Simulation summary

Calculations on trigonal Ga3N2P (P3m1) with MACE-MPA-0 (machine-learned potential) yield an E_form of -0.27 eV atom⁻¹.
With optB86b-vdW, we obtain for monoclinic FeCo2Pt (P2/m) a V/N of 12.3 A^3/atom.
Calculations on tetragonal SrCu2O2 (I41/amd) (biaxially strained by +2% in the (110) plane) with r2SCAN meta-GGA yield a calculated direct gap E_g,dir of 1.968 eV. As measured, unstrained SrCu2O2 (I41/amd) has a band gap of 3.3 eV (298 K).
Calculations on FeB-type titanium monosilicide with DFT (PBEsol) yield a mean density of states in a window of roughly ±0.2 eV centred on E_F of 0.296 states/eV per atom.
With CHGNet 0.3.0 (machine-learned potential), we obtain for hexagonal niobium monocarbide (P63/mmc) (10 GPa) a V/N of 11.6 A^3/atom. When NbC (Fm-3m) at ambient pressure is measured, the volume is 11.16 Å³/atom (diffraction).
Calculations on monoclinic CuGaW2O8 (P2) (uniaxial ε_[001] = -3.6%, ε_⊥ = 0) with r2SCAN meta-GGA yield a mean distance to the closest neighbouring atom of 1.863 Å, a shortest Cu nearest-neighbour distance of 2.015 Å and a first-shell Cu bond distance (max.) of 2.210 Å.
With Stillinger-Weber (force field), we obtain for rhombohedral ordered ZnS0.2Se0.8 (R3m) (biaxially strained by +0.5% in the (0001) plane) a V/N of 22.3 A^3/atom.
Calculations on HfTe2 (P-3m1) with rev-vdW-DF2 yield a ρλ along the c-axis of 96.48 10⁻¹⁶ Ω m².
With r²SCAN+rVV10, we obtain for rhombohedral RuBiO3 (R-3) a maximum atom-resolved spin moment of 0.680 Bohr magnetons.
With MACE-MPA-0 (machine-learned potential), we obtain for trigonal lanthanum lutetium oxide (P3m1) (biaxially strained by -1.2% in the (0001) plane) (remark: without LO-TO splitting) a highest-frequency Γ mode without LO–TO splitting of 505 cm^-1.
Calculations on cubic Fe4GaS8 (F-43m) with PET-OMat-S (machine-learned potential) (remark: not the ground state; without LO-TO splitting) yield a highest-frequency Γ mode without LO–TO splitting of 389 cm^-1.
Calculations on Cd2SSe (P-4m2) (+2.4% shear strain between [100] and [001]) with Stillinger-Weber (force field) (remark: without LO-TO splitting) yield a highest-frequency Γ mode without LO–TO splitting of 368 cm^-1.
With DFT (PBEsol), we obtain for SnCdS2 (P4/mmm) a softest optical mode frequency at q = 0 (negative if unstable) of 51.14 cm^-1.
With r2SCAN meta-GGA, we obtain for hexagonal La2HfN2Te2 (P-6m2) a V/N of 23.3 A^3/atom.
With DFT (PBE), we obtain for a two-dimensional (2D) nanosheet of lanthanum oxychloride a CBM depth below vacuum of 2.59 eV.
With PET-OMAD-S (machine-learned potential), we obtain for B1 lead(II) sulfide (3 GPa) (remark: without LO-TO splitting) a highest-frequency Γ mode without LO–TO splitting of 104 cm^-1. Measurements on PbS (Fm-3m) at ambient pressure find a highest zone-centre phonon of 65 cm⁻¹ (at 300 K).
Calculations on trigonal HfSi3C2Ge2 (P3m1) (15 GPa) with DFT (PBE) yield a mean density of states in a window of roughly ±0.2 eV centred on E_F of 0.252 states/eV per atom.
Calculations on monoclinic GeC3O8 (C2) with r2SCAN meta-GGA yield a m_e* of 0.87 m_e.
Calculations on trigonal Sc2CS (P3m1) with HSEsol yield a calculated direct gap E_g,dir of 2.119 eV.
With DFT (PBEsol), we obtain for tetragonal Hg5S2Se2Te (I-4m2) (Imm2-ordered, unlike-pair fraction 57%) a V/N of 28.6 A^3/atom.
Calculations on cubic TiNbRu2 (Fm-3m) (10 GPa) with r2SCAN meta-GGA (remark: without LO-TO splitting) yield a highest-frequency Γ mode without LO–TO splitting of 233 cm^-1.
Calculations on cubic CaSrZrSnO6 (F-43m) with r²SCAN+rVV10 yield a V/N of 13.5 A^3/atom.
With DFT-LDA, we obtain for orthorhombic AuInH4 (Cmmm) a mean density of states in a window of roughly ±0.2 eV centred on E_F of 0.081 states/eV per atom.
With PET-MAD-S 1.6+D3(BJ) (machine-learned potential), we obtain for monoclinic Hf2ZrS2Se4 (Cm) a V/N of 24.4 A^3/atom.